Calculated properties

CdAsI in P2_1/m, with the lattice vectors of CdSbI | rVV10 | mean distance to the nearest neighbour 2.783 Å | mean distance from the As site to its 4 nearest neighbours 2.730 Å
Co4Ni3Al in P2/m | MACE-MPA-0 (machine-learned potential) | lowest optical phonon at the zone centre (negative if imaginary) 99.12 cm⁻¹
Na2InNiF8 in P2/m | MS1 | largest spin moment on one atom 0.895 μB
Zr3Ir2PdAl3 in P-62m | r²SCAN | formation energy -1.0 eV per atom
Al2W3Ni in C2, at 8 gigapascals | HSE06 | volume 14 Å³ per atom
RhPtNiGa in F-43m, (110) plane strained biaxially by +2.25% | r²SCAN | mean in-plane stress, positive in tension 5.745 GPa
CaFeOS in Cmc2_1, with the lattice vectors of CaCoOS | PBEsol | calculated band gap 0.0 eV [expt.: unstrained CaFeOS (polar hexagonal layered, CaZnOS type, P63mc): band gap 1.43 eV (powder, diffuse reflectance UV-visible spectroscopy)]
Nb2AsP in Cm, uniaxial strain ∥ [001]: +1.5% | r²SCAN | longest distance from As to its first shell of neighbours 2.633 Å | mean transverse strain -0.482 %
Ca2Ta2O7 in Fd-3m, (001) plane strained biaxially by +2% | AM05 | calculated band gap 2.2 eV
Cs2CrClBr5 in I4mm, +2.4% biaxial strain in the (001) plane | SOGGA | net magnetic moment 0.2 μB per atom
CdZn3Se2Te2 in R3m | r2SCAN+rVV10 | calculated band gap 1.0 eV
Nb in Im-3m, -3% uniaxial strain along [001] | LAK | volume 19 Å³ per atom [expt.: unstrained Nb (Im-3m): volume 18.07 Å³/atom (diffraction)]
Cs2LaRuO6 in Fm-3m | WC | volume 16 Å³ per atom
Ta3Fe in Pm-3n | HISS | volume 16 Å³ per atom
MoFe2B4 in Immm, +2% biaxial strain in the (001) plane | r²SCAN | density of states within about 0.2 eV of the Fermi level 0.444 states/eV per atom | spin polarisation near the Fermi level -20.81 % | largest spin moment on one atom 1.576 μB | energy relative to the unstrained cell 11.41 meV/atom | mean in-plane stress, positive in tension 10.92 GPa
inverse Heusler Mn2CoGe in F-43m, +2.4% uniaxial strain along [110] | r²SCAN | net magnetic moment 1.8 μB per atom [expt.: unstrained Mn2CoGe (F-43m): saturation moment per atom 0.7475 μB (polycrystal, 5 K, SQUID)]